Computed values

Calculations on Eu3Fe2Sn3 (#63) with PBE+U yield a heat of formation of -0.26 eV per atom.

With SevenNet-0 (machine-learned potential), we obtain for LuMg3 (#221) a heat of formation of -0.01 eV per atom.

With DFT (PBEsol), we obtain for Pb2RuTiO6 (I4/m) a heat of formation of -1.74 eV per atom.

Calculations on TiMo3S8 (#44) with PBE+D3(BJ) yield a heat of formation of -1.04 eV per atom.

Calculations on Bi2MnFeO6 (R3) with DFT (PBE) yield a heat of formation of -1.32 eV per atom.

Calculations on LiBi2NbO6 (#6) with DFT (PBEsol) yield a heat of formation of -1.88 eV per atom.

Calculations on Pb2OS (P-4m2) with DFT-LDA yield a heat of formation of -0.63 eV per atom.

With SevenNet-l3i5 (machine-learned potential), we obtain for CuInS2 (#166) a heat of formation of -0.31 eV per atom. In experiments on CuInS2 (I-42d), the formation enthalpy is -221.7 kJ/mol.

With LAK, we obtain for KCuCl3 (#221) a heat of formation of -1.45 eV per atom. Measurements on KCuCl3 (P21/c) find a formation enthalpy of -667 kJ/mol (single crystal, 298.15 K).

Calculations on B2 ZrRu with SevenNet-0 (machine-learned potential) yield a heat of formation of -0.62 eV per atom. In the lab, it shows a formation enthalpy of -150 kJ/mol (calorimetry).

Calculations on MoTiB2 (#109) with DFT (PBE) yield a heat of formation of -0.80 eV per atom.

With MACE-MPA-0+D3(BJ) (machine-learned potential), we obtain for Cd3ZnS2Se2 (#35) a heat of formation of -0.66 eV per atom.